Calculated properties

## CoFe in Pmm2, -2% biaxial strain in the (001) plane
GGA-PBEsol results
net magnetic moment μ: 2.10 μB/atom
lab value: unstrained CoFe (phase not stated): saturation moment per atom 2.4 μB (293 K)

## VSiC2 in P3m1
GGA-PBE results
net magnetic moment μ: 0.12 μB/atom

## Fe2GeSi in P-6m2
r²SCAN results
net magnetic moment μ: 0.87 μB/atom
lab value: FeSi0.5Ge0.5 (alloy, P213): saturation moment per atom 0.1 μB (polycrystal, spontaneous moment)

## La2RuAlO6 in R-3, -1.5% uniaxial strain along [0001]
GGA-PBE results
net magnetic moment μ: 0.10 μB/atom

## WTa5Cr2N8 in Cm, on the lattice of WMo5Cr2N8
HSE06 results
remark: doubtful: the run may have ended in a false, metastable or unconverged electronic or spin state
net magnetic moment μ: 0.04 μB/atom

## post-perovskite calcium iridate
HSE03 results
remark: doubtful
net magnetic moment μ: 0.20 μB/atom
lab value: saturation moment per atom 0.008 μB (polycrystal, 5 K, SQUID magnetometry)

## TbNiSb in F-43m
GGA-PBEsol results
net magnetic moment μ: 2.00 μB/atom

## B1 cerium monosulfide, on the lattice of LaS
revPBE results
net magnetic moment μ: 0.50 μB/atom

## Ge2VSbTe5 in P3m1
LDA results
net magnetic moment μ: 0.23 μB/atom

## FeCoB2 in Pmn2_1, +3% biaxial strain in the (001) plane
LDA results
net magnetic moment μ: 0.28 μB/atom

## Gd4Cu5P7 in I-42m
PBE+U results
net magnetic moment μ: 1.77 μB/atom

## MnNi5O8 in F-43m
PBE+U results
net magnetic moment μ: 0.93 μB/atom

## BaSrRu2O6 in P4/mmm, +1% uniaxial strain along [110]
GGA-PBE results
net magnetic moment μ: 0.38 μB/atom

## Mn3Co3Sn2 in P-4m2, -0.8% biaxial strain in the (001) plane
GGA-PBEsol results
net magnetic moment μ: 1.50 μB/atom

## K2AgCrF6 in Fm-3m
GGA-PBEsol results
net magnetic moment μ: 0.30 μB/atom

## VSnS4, sheet
GGA-PBE results
net magnetic moment μ: 0.12 μB/atom

## Co3Pt2Mn2 in I4/mmm
GGA-PBE results
net magnetic moment μ: 0.74 μB/atom

## Mn2Os2O9 in Fdd2
r²SCAN results
net magnetic moment μ: 0.00 μB/atom

## MgAgCoF6 in P-31c
PBE+U results
net magnetic moment μ: 0.00 μB/atom

## rocksalt terbium monoselenide in Fm-3m
HSE06 results
net magnetic moment μ: 3.03 μB/atom

## orthorhombic MnNiGe in Pnma, +1.2% uniaxial strain along [010]
optB88-vdW results
net magnetic moment μ: 0.99 μB/atom

## GeCr2O4 in Fd-3m
r²SCAN results
remark: not the ground state
net magnetic moment μ: 0.86 μB/atom

## Fe3Co4Ni5 in P2/m, +4.5% shear strain between [001] and [010]
LDA results
net magnetic moment μ: 1.41 μB/atom

## vanadium(III) oxide bromide, two-dimensional (2D) nanosheet, +1% uniaxial strain along a shortest lattice vector
GGA-PBE results
net magnetic moment μ: 0.67 μB/atom

## V2HF in P-4m2, on the lattice of Ti2HF
GGA-PBE results
net magnetic moment μ: 0.71 μB/atom

## vanadium(IV) selenide, two-dimensional (2D) nanosheet
WC results
remark: doubtful
net magnetic moment μ: 0.09 μB/atom

## YFe2 in P6_3/mmc, +2.25% biaxial strain in the (0001) plane
GGA-PBE results
net magnetic moment μ: 1.05 μB/atom
lab value: unstrained YFe2 (Fd-3m): saturation moment per atom 0.9333 μB

## Sr2MoCrO6 in P4/mmm
GGA-PBE results
remark: not the ground state; doubtful
net magnetic moment μ: 0.20 μB/atom

## grattarolaite (Fe3PO7) in R3m, -1.2% biaxial strain in the (0001) plane
LDA+U results
remark: not the ground state
net magnetic moment μ: 1.36 μB/atom

## Ba5V2BiO10 in Cm
r²SCAN results
net magnetic moment μ: 0.17 μB/atom

## YCo4Ni in P-6m2
GGA-PBE results
net magnetic moment μ: 0.98 μB/atom

## MoNi2Sn in Fm-3m, +1.5% biaxial strain in the (001) plane, other dimensions held
LDA (VWN) results
net magnetic moment μ: 0.18 μB/atom